Simulation summary

formula	symmetry	experiment	theory	remark	result
BeAlSiO4(OH)	P21/c	-	DFT (LDA)	-	rigidity modulus μ of the isotropic aggregate 96.7 GPa; polycrystalline elastic modulus E 240 GPa; Poisson's ratio (polycrystalline average) 0.243; stiffness matrix element C11 289 GPa; stiffness matrix element C12 90.1 GPa; stiffness matrix element C13 106 GPa
BiMnO3	C2/c	highest zone-centre phonon 628 cm⁻¹ (monoclinic distorted perovskite, single crystal, 10 K, infrared reflectivity)	PBE+D3	without LO-TO splitting	maximum zone-center phonon frequency (no LO-TO splitting) 520 cm⁻¹
cubic Laves phase LaRh2	-	-	LAK	-	enthalpy of formation -0.69 eV/atom
AgBiP2S6	P-1	a = 6.383, b = 7.144, c = 9.537 Å (single crystal, 298 K, single-crystal X-ray diffraction, on the paper's own axes)	vdW-DF-cx	-	lattice constant a 6.361 angstrom; unit cell dimension b 7.124 angstrom; c-axis lattice parameter 9.521 angstrom; unit cell angle ∠(b, c) 92.20 °; ∠(a, c) 91.55 °; unit cell angle ∠(a, b) 95.38 °
layered perovskite distrontium ruthenate	I4/mmm	Debye temperature 465 K (300 K, from elastic constants by resonant ultrasound spectroscopy)	HSE06+D3	-	θ_D 515 K
LaTe3 (lanthanum tritelluride)	Cmcm	-	HSEsol	-	atomic volume 31.5 Å3/atom
zinc blende copper(I) bromide	-	zone-centre TO phonon 121 cm⁻¹ (zinc blende, 190 K, Raman)	vdW-DF3-opt2	-	zone-centre transverse optical phonon frequency 133 cm⁻¹
α-FeP4	P21/c	-	vdW-DF-cx	-	enthalpy of formation -0.45 eV/atom
rhombohedral potassium iodate	-	KIO3 (monoclinic): formation enthalpy -121.5 kcal/mol (298 K)	r²SCANh	-	enthalpy of formation -0.95 eV/atom
fluorite-type SrCl2	Fm-3m	band gap 7.5 eV	PBE+D3	-	calculated bandgap 5.37 eV
Bi2I4O13	P212121	-	HSEsol	-	calculated bandgap 4.45 eV
UO2 (urania)	Fm-3m	-	MS2	in its own antiferromagnetic order	net magnetization 0.00 μB per atom